DFT results

At the HSE06 level, orthorhombic lutetium sulfide (#62) shows a theoretical least direct gap of 1.42 eV.
According to HSE06, tetragonal CsAlGeSe4 (#82) has a theoretical least direct gap of 3.21 eV.
According to HSE06, ScBr3 (R-3) has a theoretical least direct gap of 4.41 eV. As measured, it has an optical gap of 3.5 eV (p to d band edge, approximate, optical absorption).
At the HSE06 level, cubic Ba2ZnTeO6 (#225) shows a theoretical least direct gap of 2.62 eV and a theoretical band gap with spin-orbit coupling of 2.62 eV. In experiments on Ba2ZnTeO6 (12-layer polytype, R-3m), the band gap is 3.52 eV (powder, UV-visible absorption).
According to HSE06, K3SbS4 (Cmc21) has a theoretical least direct gap of 3.40 eV.
At the r²SCAN level, tetragonal Nb4MoTe4 (#87) shows a theoretical least direct gap of 0.49 eV.
At the r2SCAN+rVV10 level, orthorhombic In3SeBr3 (#26) shows a theoretical least direct gap of 1.39 eV.
According to HSE06, TlPb2BiTe4 (Cmmm) has a theoretical least direct gap of 0.83 eV.
According to HSE06, tetragonal BaPbW2O8 (#82) has a theoretical least direct gap of 5.26 eV.
According to HSE06, orthorhombic La3BS6 (#36) has a theoretical least direct gap of 2.75 eV.
According to HSE06, beta-lithium gallate has a theoretical least direct gap of 5.12 eV. In experiments on it, the band gap is 5.6 eV (powder, optical band gap).
At the HSE06 level, SrGa2ThO6 (R3) shows a theoretical least direct gap of 5.50 eV.
At the HSE06+D3 level, trigonal ZnSb2Po2I4 (#156) shows a theoretical least direct gap of 0.84 eV and a density of 6.53 g/cm³.
According to HSE06, hexagonal YHSe (#194) has a theoretical least direct gap of 2.72 eV.
At the HSE06 level, tetragonal magnesium indium selenide (#111) shows a theoretical least direct gap of 2.03 eV.
According to HSE06, rhombohedral Co2Sn3Te3 (#148) has a theoretical least direct gap of 0.86 eV.
According to HSE06, ilmenite sodium bismuthate has a theoretical least direct gap of 2.73 eV.
According to HSE06, rhombohedral BaTiO3 (R3m) has a theoretical least direct gap of 4.15 eV. In experiments on BaTiO3 (P4mm), the smallest direct gap is 3.05 eV (298 K, optical absorption).
At the HSE06 level, LiHg2TaF8 (P-1) shows a theoretical least direct gap of 4.82 eV, a theoretical band gap with spin-orbit coupling of 4.68 eV, a density of 5.42 g/cm³ and an energy above competing phases of 13 meV/atom.
At the HSE06 level, rhombohedral lithium tantalate (#167) shows a theoretical least direct gap of 4.90 eV, a density of 7.41 g/cm³ and an energy above competing phases of 15 meV/atom. Experimentally, LiTaO3 (R3c) has a smallest direct gap of 4.9 eV (298 K) and a density of 7450 kg/m³ (single crystal, trigonal 3m).
At the HSE06 level, CsWO2F3 (Imma) shows a theoretical least direct gap of 5.81 eV.
At the HSE06 level, Rb2AgInF6 (I4/m) shows a theoretical least direct gap of 4.08 eV, a density of 4.65 g/cm³ and an energy above competing phases of -20 meV/atom.
According to HSE06, tetragonal calcium selenate (#88) has a theoretical least direct gap of 5.86 eV.
According to HSE06, trigonal PbZn(BO3)I (#143) has a theoretical least direct gap of 4.79 eV.